YbAl2Ge2(0001) surface [P-3m1, no. 164], 20.2 Å thick film / DFT-r2SCAN / computed band gap: 0.0 eV
InGaPSb(100) surface [Pmm2, no. 25], 10.5 Å thick film / SOGGA / computed smallest direct gap: 0.430 eV
copper(II) tantalate(100) surface [Imm2, no. 44], 5.7 Å thick film / HSEsol / electron affinity: 5.0 eV
ZrNb2MoS8 [P3m1, no. 156], neutral molybdenum-on-sulfur antisite (site 4 of 8), 36-atom cell, chemical potentials of the pure elements / r2SCAN+rVV10 (remark: doubtful: a label or description may not fit the structure that was computed) / formation energy: 3.7 eV
PtTa2S4Se2 [C2/m, no. 12], ultrathin sheet, number of layers: 1 / rVV10 / density of states within about 0.2 eV of the Fermi level: 0.176 states/eV per atom
Cd4HfSnO8 [P2/m, no. 10] / DFT-r2SCAN / lattice constant a: 5.560 Å / lattice constant b: 3.206 Å / lattice constant c: 10.06 Å
NiSi2P3(100) surface [Imm2, no. 44], 3.5 Å thick film / DFT (LDA) / work function: 5.4 eV
Sc2NbSi2 [P4/mbm, no. 127], hafnium-on-niobium substitution, 1 out of 6 / DFT (LDA) (remark: doubtful: it includes the strain energy of another functional's geometry) / substitution energy: -0.1 eV
Na6MgSn2 [C2/m, no. 12] / DFT-r2SCAN / computed band gap: 0.0 eV
Ca2VO3 [C2/m, no. 12] / PBEsol+DMFT / largest lasting moment of a d shell in the paramagnet: 2.917 μB / largest instantaneous moment of a d shell: 2.992 μB
InGaN2 [Pm, no. 6], zinc-on-gallium substitution (site 2 of 3), 1 out of 6 / DFT-HSE06 (remark: doubtful) / net spin moment of the cell: 0.250 μB / largest spin moment on one atom: 0.099 μB
PuRh3(111) surface [Pm-3m, no. 221], 4.5 Å thick film / DFT-PBEsol / density of states within about 0.2 eV of the Fermi level: 4.051 states/eV per atom
Pd3Ni7 [C2/m] / DFT-r2SCAN / density of states within about 0.4 eV of the Fermi level: 1.152 states/eV per atom / spin polarisation near the Fermi level: -76.11 % / largest spin moment on one atom: 0.861 μB
MnPt7Si2(100) surface [I4/mmm, no. 139], 7.9 Å thick film / DFT-PBEsol (remark: not the ground state) / surface energy: 2.1 J/m²
Zn4SeTe2S [Cm, no. 8] / DFT-PBEsol / mean distance from Te to its 4 nearest neighbours: 2.592 Å / mean distance from S to its 4 nearest neighbours: 2.387 Å
Cu3In(100) surface [I4/mmm, no. 139], 5.7 Å thick film / r2SCAN+SOC (remark: doubtful: it includes the strain energy of another functional's geometry) / surface energy: 1.3 J/m²
MgTi2Rh3 [P4/mmm], neutral Ti-on-Rh antisite (next to 4 Mg, 6 Rh and 4 Ti), 24-atom cell, from the pure elements / DFT-HSE06 (remark: doubtful: it includes the strain energy of another functional's geometry) / formation energy: 3.0 eV
Cd2STe [Pmc21], (010) surface, 15.0 Å film / DFT-HSE06 / ionization potential: 5.7 eV
GdO2 [C2/m], (010) surface, 7.8 Å film / DFT-r2SCAN / largest spin moment on one atom: 6.904 μB
strontium nitride fluoride, thin (001)-oriented layer, ~13 Å thick / SG4 / electron affinity: 1.3 eV
MgCu5 [F-43m, no. 216], neutral magnesium-on-copper antisite (6-fold site), periodic cell with 48 atoms / SOGGA / density of states within about 0.4 eV of the Fermi level: 0.364 states/eV per atom
VCrRuGa(110) surface [F-43m, no. 216], 6.3 Å thick film / DFT-PBEsol (remark: doubtful) / surface energy: 2.3 J/m²
PdNiF6 [R-3], (10-10) surface, 5.7 Å film / DFT-HSE06 / work function: 8.3 eV
nickel tungstate [P2/c, no. 13] / r2SCANh (remark: not the ground state) / computed widest gap near the Fermi level: 3.079 eV / computed gap between filled and empty levels: 3.079 eV / largest spin moment on one atom: 1.733 μB [experimental value: optical gap 3.0 eV (from a Tauc plot that assumes an indirect gap, at room temperature, by optical absorption, on a platelet of compacted powder), ordered moment 2.25 μB (single crystal, for Ni, single-crystal neutron diffraction)]